Computed values

formula & symmetry & case & method & remark & result & lab value \\
\hline
Ni3Au2Cd3 & Pmmm, orthorhombic & +0.8% biaxial strain parallel to (001) & r²SCAN & - & computed band gap 0.00 eV & - \\
Ru4PbSi3 & R3, rhombohedral & - & LDA & - & computed band gap 0.00 eV & - \\
ordered Sn0.25Si0.25Ge0.5 & P3m1, trigonal & -1.5% axial strain in the [1-100] direction & GGA-PBE & - & volume 25.6 Å³ per atom & - \\
Ti3Co3GeSi2 & P-6 & - & SevenNet-l3i5 (machine-learned potential) & - & energy of formation -0.77 eV per atom & - \\
L10 NiPt & P4/mmm & - & GGA-PBE & doubtful & resistivity times mean free path, ρλ (mean over directions) 4.962 10⁻¹⁶ Ω m²; resistivity times mean free path, ρλ (in the basal plane) 4.932 10⁻¹⁶ Ω m² & - \\
La3TiSc2O9 & Cmmm, orthorhombic & - & GGA-PBEsol & - & energy of formation -3.41 eV per atom & - \\
KCuZrS3 & Cmcm, orthorhombic & - & GGA-PBE & - & volume 22.1 Å³ per atom & - \\
In4AsPSb2 & Pm & - & GGA-PBE & - & energy of formation -0.16 eV per atom & - \\
aluminum(III) oxide & R3m, rhombohedral & +0.75% biaxial strain parallel to (0001) & GGA-PBEsol & - & lowest optical phonon at the zone centre (negative if imaginary) 222.8 cm⁻¹ & - \\
NaH & Fm-3m & +2% biaxial strain in the (001) plane & GW (G0W0@PBEsol) & - & computed band gap 5.86 eV & - \\
ScInSi2O7 & C2, monoclinic & +2% axial strain in the [010] direction & GGA-PBE & - & longest distance from Si to its first shell of neighbours 1.657 Å; mean transverse strain -0.638 % & - \\
K6TaNbO16 & C2 & -2% biaxial strain in the (001) plane & MACE-MPA-0+D3(BJ) (machine-learned potential) & - & volume 15.4 Å³ per atom & - \\
Ti3PtSi4 & Pm, monoclinic & +1.5% axial strain in the [010] direction & PET-OMat-S (machine-learned potential) & - & energy relative to the unstrained cell 1.289 meV/atom; uniaxial stress, positive in tension 1.749 GPa & - \\
indium mononitride & - & at a pressure of 4.5 GPa & r²SCAN & without LO-TO splitting & top optical phonon 595 cm⁻¹ & InN (F-43m): highest zone-centre phonon = 457 cm⁻¹ (film, Raman scattering) \\
ordered Cd0.5Zn0.5SnO3 & R3, rhombohedral & -1.5% axial strain in the [11-20] direction & r²SCAN & - & energy relative to the unstrained cell 1.651 meV/atom; uniaxial stress, positive in tension -2.781 GPa & - \\
Ca2PbCl6 & P-3m1, trigonal & - & HSE06 & - & computed smallest direct gap 5.259 eV & - \\